Calculated properties

1. α-Al2O3 (R-3c): r²SCAN0 formation energy -3.39 eV per atom; vs lab value: formation enthalpy -1675.7 kJ/mol (rhombohedral, 298 K)
2. LuNiC2 (Amm2, #38): HSEsol formation energy -0.42 eV per atom
3. cubic SrF2 (Fm-3m): RPBE (remark: of the electrons alone, at long wavelengths) refractive index 1.47, birefringence 0.000; vs lab value: refractive index 1.5 (at 200 nm)
4. halite (NaCl): HSE06+D3 volume 21.0 Å³ per atom; vs lab value: volume 22.43 Å³/atom (298 K, diffraction)
5. scheelite LiLuF4: B3LYP isotropic shear modulus 37.6 GPa, isotropic Young's modulus 98.3 GPa, isotropic Poisson's ratio 0.309, elastic constant C11 131 GPa, elastic constant C12 52.6 GPa, elastic constant C13 61.5 GPa
6. wurtzite ZnS: vdW-DF3-opt2 volume 19.7 Å³ per atom; vs lab value: volume 19.81 Å³/atom (diffraction)
7. CoBr2 (P-3m1, #164): r²SCAN+D4, Reuss's bound, as under hydrostatic pressure bulk modulus 19 GPa; vs lab value: bulk modulus 24.9 GPa
8. B1 YSb: SCAN lattice constant a 6.198 Å; vs lab value: a = 6.165 Å (diffraction)
9. Ba6Al4(B6O13)(B6O14)(BO3)2 (P-1, #2), using the r²SCAN-relaxed structure: B3LYP calculated least direct gap 6.61 eV
10. wolframite NiWO4: LDA static dielectric constant 24.1; vs lab value: static permittivity 13.3 (wolframite, ceramic, at microwave frequency)
11. auricupride (Cu3Au): optB88-vdW bulk modulus 141 GPa; vs lab value: bulk modulus 152 GPa
12. CaFeSi2O6 (C2/c): r²SCANh elastic constant C33 269 GPa, elastic constant C44 68.1 GPa, elastic constant C66 33.2 GPa
13. chalcopyrite ZnGeP2, using the r²SCAN-relaxed structure: HISS calculated band gap 2.18 eV; vs lab value: band gap 2.0 eV (single crystal, absorption edge and electroreflectance)
14. tetragonal scheelite BiVO4, using the r²SCAN-relaxed structure: an optimally tuned hybrid with spin-orbit coupling calculated least direct gap 3.26 eV
15. ferroelectric Sn2P2S6: vdW-DF2 lattice constant a 6.892 Å, lattice constant b 7.771 Å, lattice constant c 11.939 Å, cell angle β 123.86 degrees; vs lab value: a = 6.523 Å (293 K, X-ray powder diffraction, on the paper's own axes)
16. YB4 (P4/mbm): r²SCANh volume 10.1 Å³ per atom; vs lab value: volume 10.16 Å³/atom (diffraction)
17. Cd4As2Br3 (Pa-3, #205): vdW-DF2 formation energy -0.55 eV per atom
18. alpha-MnAs: revPBE+D3 volume 14.8 Å³ per atom; vs lab value: MnAs (Pnma): volume 16.73 Å³/atom (diffraction)
19. KEuPSe4 (P2_1/m, #11): LAK magnetic moment 1.00 μB per atom
20. uvarovite (Ca3Cr2Si3O12): revPBE+D3 volume 10.9 Å³ per atom; vs lab value: volume 10.79 Å³/atom (diffraction)
21. Rb(H2SeO3)(HSeO3) (P2_12_12_1, #19), using the r²SCAN-relaxed structure: G0W0@HSE06 calculated least direct gap 7.64 eV; vs lab value: optical gap 4.84 eV (single crystal, 293 K, optical absorption edge)
22. zircon-type ZrSiO4: vdW-DF3-opt2 volume 11.0 Å³ per atom; vs lab value: volume 10.99 Å³/atom (diffraction)
23. MoI2 (Cmce, #64): vdW-DF3-opt2 volume 34.5 Å³ per atom; vs lab value: volume 34.64 Å³/atom (diffraction)
24. NbBr5 (P-1): LDA formation energy -0.84 eV per atom; vs lab value: NbBr5 (phase not stated): formation enthalpy -131.53 kcal/mol (298 K)